Formula	Symmetry	System	Theory	Result	experiment
AlB2-type HfB2	P6/mmm	(10-11) surface	r²SCAN+rVV10	surface energy per unit area 3.36 J/m²	-
CaCo2Ge2	I4/mmm	-	r²SCAN+rVV10	calculated energy band gap 0.00 eV	-
hP12-tungsten diboride	P63/mmc	-	r²SCAN+rVV10	volume per atom 9.1 Å³/atom	volume 8.91 Å³/atom (diffraction)
ordered ZnTe0.0625S0.9375	I-43m	-	r²SCAN	net magnetic moment μ 0.00 μB/atom	-